r2SCAN, against HSE06's band edges gives interstitial H in K2BaAuBO3 (space group P63/mmc) a formation energy of interstitial H⁺ at the valence-band top, from H2 gas of -1.17 eV.
DFT-r2SCAN predicts that Ge2 Tc4 Zr1 (space group R-3m) has a formation energy of -0.2 eV/atom.
r2SCAN+rVV10 gives Ti3Cu2ZnGa6 (space group I4/mmm) (remark: the magnetic order is undecided) a magnetic moment of 0.1 μB/atom.
RPBE predicts that the (010) facet of Hf1 Mg2 Ni1 (space group Cmcm) (slab: large) has an adsorption energy of H by RPBE of -0.26 eV, an adsorption energy of CO by RPBE of -0.45 eV and an adsorption energy of H less that of CO by RPBE of 0.18 eV.
DFT-r2SCAN predicts that potassium vanadium trioxide (space group Pbcn) has a volume of 17 Å³/atom. Measurements on KVO3 (Pbcm) find a volume of 15.87 Å³/atom (diffraction).
DFT-r2SCAN gives the (10-11) facet of Os2 Re2 Y1 Zr1 (space group P3m1) a surface energy of 2.5 J/m2.
r2SCAN+rVV10 predicts that ordered Sb2Se1.5S1.5 (space group Pmc2_1) has a bulk modulus of 30 GPa.
r2SCAN+rVV10 gives potassium tetraperoxotantalate(V) (space group I-42m) a formation energy of -1.6 eV/atom.
r2SCANh predicts that germanium-I has a volume of 23 Å³/atom. Measurements on it find a volume of 22.63 Å³/atom (diffraction).
DFT-r2SCAN predicts that the (100) facet of Ge13 Os4 Pr3 (space group Pm-3n) has a surface energy of 1.2 J/m2.
r2SCAN+rVV10 gives As3 Cd2 Sb1 Si2 (space group P222_1) a bulk modulus of 65 GPa.
r2SCAN+rVV10 predicts that F4 Pb1 Sr1 (space group P4/mmm) has a bulk modulus of 79 GPa.
r2SCAN+rVV10 gives Ag1 Ca1 Hg2 O6 Sr1 Y1 (space group P2_1/m) a shear modulus of 22 GPa and a Young's modulus of 58 GPa.
DFT-r2SCAN predicts that Ni1 Sn2 (space group Cmce) has a volume of 19 Å³/atom.
DFT-r2SCAN predicts that Cu1 Dy1 Pb1 Se3 (space group Pnma) has a formation energy of -1.2 eV/atom.
r2SCAN+rVV10 gives the (100) facet of I1 Ru1 Sb1 (space group P2_13) a surface energy of 1.1 J/m2.
r2SCAN+rVV10 gives the (001) facet of Hf1 Sr2 Te4 (space group Pbam) an ionization potential of 5.1 eV.
r2SCAN+rVV10 gives Hf1 Mg4 N8 Ti3 (space group R-3m) a formation energy of -1.6 eV/atom.
DFT-r2SCAN predicts that Co1 Cu1 O6 V1 (space group P2_1) has a formation energy of -1.4 eV/atom.
r2SCANh predicts that Be1 Ca15 O48 Se15 Zr1 (space group P1) has a volume of 14 Å³/atom.
DFT-r2SCAN gives the (010) facet of Al1 Pt8 (space group Cmmm) a surface energy of 1.9 J/m2.
DFT (LDA) gives OsGe2 (space group C2/m) a density of 12.20 g/cm³, an energy above competing phases of -37 meV/atom and a states at Fermi level of 0.16 per eV per atom. In the lab, it shows a density of 11.1 g/cm³ (monoclinic, pycnometric).
DFT-r2SCAN gives the (111) facet of As1 Rb3 Se4 (space group Pnma) a surface energy of 0.2 J/m2.
DFT-r2SCAN predicts that NiSc6S5 (space group C2/m) has a magnetic moment of 0.0 μB/atom.